Computed values

Measurements on MgGa2S4 (C2/c) find a volume of 20.81 Å³/atom (diffraction). Calculations on magnesium thiogallate (MgGa2S4) (space group C2/c) with r2SCAN0 yield a volume per atom of 21 Å³ per atom. Measurements on GaAs (F-43m) find a volume of 22.59 Å³/atom (diffraction). Calculations on zinc-blende gallium arsenide with MS2 yield a volume per atom of 23 Å³ per atom. With HSEsol, we obtain for monoclinic potassium hexafluoroyttrate a volume per atom of 18 Å³ per atom. With r2SCAN-L, we obtain for tellurium tetraiodide (TeI4) (space group I4_1/amd) a volume per atom of 45 Å³ per atom. Experiment gives KNb3O8 (Cmcm) a volume of 14.91 Å³/atom (diffraction). Calculations on KNb3O8 (space group Cmcm) with RPBE yield a volume per atom of 16 Å³ per atom. In the lab, ZnAs2 (P21/c) shows a volume of 23.29 Å³/atom (diffraction). Calculations on ZnAs2 (space group P21/c) with BEEF-vdW yield a volume per atom of 25 Å³ per atom. When Mn1 Pd1 (Pm-3m) is measured, the volume is 15.63 Å³/atom (diffraction). Calculations on Mn1 Pd1 (space group Pm-3m) with PBEsol yield a volume per atom of 14 Å³ per atom. In the lab, CsPbCl3 (Pm-3m) shows a volume of 35.22 Å³/atom (diffraction). Calculations on cubic CsPbCl3 (space group Pm-3m) with r2SCAN0 yield a volume per atom of 36 Å³ per atom.